First-principles data

revTPSS run on trigonal Sn3Cu3Pd4Ni2 (space group P3m1, no. 156) finished: mean density of states in a window of roughly ±0.4 eV centred on EF = 0.486 states/eV per atom
MACE-MPA-0 (machine-learned potential) run on cubic GaPtTiLi (space group F-43m, no. 216) finished: lowest zone-centre optic mode frequency (negative when imaginary) = 164.9 1/cm
HISS run on PuAl2 (space group Fd-3m) (remark: not the ground state) finished: computed Eg = 0.00 eV; vs measured: band gap 0 eV (MgCu2 type, metallic, no gap)
PBEsol+DMFT run on tetragonal InPd2Hf (space group P4/mmm, no. 123), -0.8% isotropic strain within the (001) plane finished: maximum PM-phase persistent d-shell moment = 0.016 μ_B, max. d-shell μ_inst = 0.777 μ_B, mass enhancement m*/m = 1.011
SevenNet-0 (machine-learned potential) run on cubic V2U (space group Fd-3m, no. 227) (remark: without LO-TO splitting) finished: maximum zone-center phonon frequency (no LO-TO splitting) = 284 1/cm
DFT (PBEsol) run on tetragonal Ag8Ni (space group I4/mmm, no. 139) finished: formation energy per atom = 0.08 eV/atom
B1WC run on hexagonal ordered In0.25Al0.75S (space group P63mc, no. 186) finished: lowest photon energy hν with α ≥ 10 μm⁻¹ = 3.567 eV, reflectance R at λ = 589 nm = 18.73 %, refractive index at a wavelength of 589 nm = 2.526, extinction coefficient k at 589 nm = 0.000, refractive index at a wavelength of 193 nm = 2.679, extinction coefficient k at 193 nm = 1.720
PET-OMat-S (machine-learned potential) run on hexagonal Ga2Cd3Sr (space group P6/mmm, no. 191) (remark: doubtful: it relaxed to a cell whose proportions differ from the given one's by over 8%) finished: formation energy per atom = -0.18 eV/atom
PET-MAD-S 1.6 (machine-learned potential) run on orthorhombic ordered Mg0.25Cd0.75 (space group Pmmn, no. 59) finished: V/N = 20.9 Å³/atom; vs measured: Mg0.25Cd0.75 (P63/mmc): volume 21.22 Å³/atom (diffraction)
SevenNet-l3i5 (machine-learned potential) run on CuTa2O6 (space group Cmmm) finished: lowest zone-centre optic mode frequency (negative when imaginary) = 41.81 1/cm
rSCAN run on tetragonal Sc2GeO2 (space group I4/mmm, no. 139) finished: mean density of states in a window of roughly ±0.2 eV centred on EF = 0.253 states/eV per atom
TASK run on orthorhombic La2MgSrO5 (space group Immm, no. 71) (remark: doubtful) finished: electron band mass = 1.15 m_e